intermetallic BaAg2Sn in R-3m / SevenNet-0 (machine-learned potential) / cell volume per atom 29.1 Å³/atom
AuAlSe2 in P-4m2 / rVV10 / cell volume per atom 23.6 Å³/atom
intermetallic Nb3Fe in C2/m / BEEF-vdW (remark: doubtful) / cell volume per atom 16.3 Å³/atom
AgSbSn in I4mm / HSE06 hybrid DFT (remark: doubtful: it relaxed to a cell whose proportions differ from the given one's by over 8%) / cell volume per atom 24.1 Å³/atom
GeSn2Se6 in C2/m / r2SCAN+D3(BJ) / cell volume per atom 25.3 Å³/atom
cubic KTaO3 / PET-MAD-S 1.6 (machine-learned potential) / cell volume per atom 12.7 Å³/atom; vs experiment: volume = 12.69 Å³/atom (298 K, diffraction)
Hf3TiC2N2 in P4mm / SCAN / cell volume per atom 11.4 Å³/atom
Sr2Ca2Mg2SbAsP2 in Cm / HSE06 hybrid DFT / cell volume per atom 26.8 Å³/atom
calcium telluride CaTe in P63/mmc / r2SCAN meta-GGA / cell volume per atom 32.9 Å³/atom; vs experiment: CaTe (Fm-3m): volume = 31.93 Å³/atom (diffraction)
intermetallic Sc2Mn3Fe in R-3m / r2SCAN meta-GGA (remark: doubtful) / cell volume per atom 14.1 Å³/atom
V4MoW3 in Fmmm / r2SCAN meta-GGA / cell volume per atom 14.6 Å³/atom
Sr2Li2CoO2S2 in I4/mmm, -0.75% uniaxial strain along [001] / GGA-PBEsol / cell volume per atom 15.3 Å³/atom
intermetallic VWPt2 in C2/m / GGA-PBEsol / cell volume per atom 14.5 Å³/atom
cesium gadolinium oxide CsGdO2 in P63/mmc / MACE-MPA-0 (machine-learned potential) / cell volume per atom 19.4 Å³/atom
HgS in P42/mnm / PET-OMat-S (machine-learned potential) / cell volume per atom 28.4 Å³/atom; vs experiment: HgS (F-43m): volume = 25.05 Å³/atom (diffraction)
gold cobalt nickel oxide Au3Co2NiO6 in C2/m / r2SCAN meta-GGA (remark: not the ground state) / cell volume per atom 11.1 Å³/atom
intermetallic Hf3Pd in P4/mmm / SevenNet-l3i5 (machine-learned potential) / cell volume per atom 20.2 Å³/atom
W2SeSO8 in Cm / r2SCAN meta-GGA / cell volume per atom 13.3 Å³/atom
ceria (CeO2) in Fm-3m / revTPSS / cell volume per atom 13.4 Å³/atom; vs experiment: volume = 13.18 Å³/atom (298 K, diffraction)
hexagonal diamond Si in P63/mmc, +1% biaxial strain in the (11-20) plane / PET-OMAD-S (machine-learned potential) / cell volume per atom 20.3 Å³/atom; vs experiment: unstrained Si (Fd-3m): volume = 20.02 Å³/atom (298 K, diffraction)
CrMn2Ga in Fm-3m, -1.2% biaxial strain in the (001) plane / r2SCAN meta-GGA (remark: doubtful: the run may have ended in a false, metastable or unconverged electronic or spin state) / cell volume per atom 15.5 Å³/atom
cesium silver gold telluride Cs2AgAuTe2 in Amm2 / GGA-PBEsol / cell volume per atom 35.7 Å³/atom
intermetallic LaTiPt2Zn in I-4m2, +1.5% biaxial strain in the (100) plane / r2SCAN meta-GGA / cell volume per atom 19.9 Å³/atom
InAlPAs in R3m / PET-OMAD-S (machine-learned potential) / cell volume per atom 24.1 Å³/atom
intermetallic ZrInZn2 in I-4m2 / GGA-PBEsol / cell volume per atom 18.2 Å³/atom
Ag2ZnSiO4 in I-42m / GGA-PBEsol / cell volume per atom 12.6 Å³/atom; vs experiment: Ag2ZnSiO4 (Pc): volume = 12.98 Å³/atom (diffraction)
ZrCu2Zn in Fm-3m / SOGGA / cell volume per atom 14.3 Å³/atom; vs experiment: volume = 14.75 Å³/atom (diffraction)
strontium iridium oxide SrIr2O6 in P-31m / r2SCAN meta-GGA / cell volume per atom 14.1 Å³/atom
nickel gallium oxide NiGaO3 in P63/mmc, +1% biaxial strain in the (11-20) plane / SevenNet-0 (machine-learned potential) / cell volume per atom 10.5 Å³/atom
CsCl-type YZn, at 2 GPa / DFT-LDA / cell volume per atom 20.4 Å³/atom; vs experiment: YZn (Pm-3m) at ambient pressure: volume = 22.90 Å³/atom (diffraction)
intermetallic SrMg2Bi2 in I4/mmm / SevenNet-l3i5+D3(BJ) (machine-learned potential) / cell volume per atom 30.5 Å³/atom
Ta2Mn3Si in R-3m / r2SCAN+rVV10 / cell volume per atom 13.3 Å³/atom